First-principles data

crystal  space group  system  theory  volume [Å³/atom]  experiment
Al₂CaGe₂  #164  -  PET-OMAD-S (machine-learned potential)  21  volume = 21.68 Å³/atom (293 K, diffraction)
AgCd  #221  at 6 GPa  DFT (PBEsol)  17  AgCd (Pm-3m) at ambient pressure: volume = 18.46 Å³/atom (diffraction)